According to HSE06, Cu2ScInO4 (P2/m) has a calculated bandgap of 2.7 eV.

At the r2SCAN level, CaO6Sr2Te (No. 87) shows a calculated bandgap of 4.4 eV. In experiments on CaO6Sr2Te (monoclinic double perovskite, P21/c), the band gap is 3.75 eV (ceramic, UV-vis diffuse reflectance).

At the HSE06 level, AuRbS (No. 63) shows a calculated bandgap of 2.9 eV.

According to r²SCAN+rVV10, LiSc2Ru (Fm-3m) has a calculated bandgap of 0.0 eV.

At the PBE level, Ba2La4Rh11 (No. 164) shows a calculated bandgap of 0.0 eV.

According to PBEsol, O2Sc2Se (No. 164) has a calculated bandgap of 1.0 eV.

According to HSE06, CoRhO2(OH)2 (Cm) has a calculated bandgap of 1.9 eV.

At the HSE06 level, Ba3O26Si4Ta6 (No. 189) shows a calculated bandgap of 4.7 eV.

According to r²SCAN+rVV10, AcRh (No. 225) has a calculated bandgap of 0.0 eV.

At the r²SCAN+rVV10 level, SnSiS3 (C2/c) shows a calculated bandgap of 1.0 eV.

At the HSE06 level, LiSbO3 (C2/m) shows a calculated bandgap of 4.7 eV.

According to HSE06, Ca2MgSb2 (No. 62) has a calculated bandgap of 1.0 eV.

At the HSE06 level, tetragonal AgI (P4/nmm) shows a calculated bandgap of 2.4 eV. Experiment gives AgI (phase not stated) a band gap of 2.8 eV (direct).

According to PBE, LaRh (Cmcm) has a calculated bandgap of 0.0 eV.

At the LDA level, Ir2W (No. 11) shows a calculated bandgap of 0.0 eV.

At the PBE level, CsLi3Pt6 (P-31m) shows a calculated bandgap of 0.0 eV.

At the DD-r²SCANH with spin-orbit coupling level, Cu2MgGeO4 (C2/c) shows a calculated bandgap of 3.1 eV.

At the HSE06 level, AgPS4Tl2 (No. 21) shows a calculated bandgap of 2.1 eV.

According to r2SCAN, B6Fe6Sc (No. 65) has a calculated bandgap of 0.0 eV.

According to r2SCAN, GdNa5O4 (No. 59) has a calculated bandgap of 2.8 eV.

According to HSE06, BrCdCl (No. 156) has a calculated bandgap of 4.2 eV.

According to HSE06, Cl6LiRb2Tl (No. 225) has a calculated bandgap of 2.9 eV.

At the HSE06 level, Hf2HgS6Ti (No. 148) shows a calculated bandgap of 0.7 eV.

According to r2SCAN, H2KO4P (No. 43) has a calculated bandgap of 6.3 eV. In the lab, H2KO4P (I-42d) shows an optical gap of 7.0 eV (approximate one-photon absorption edge).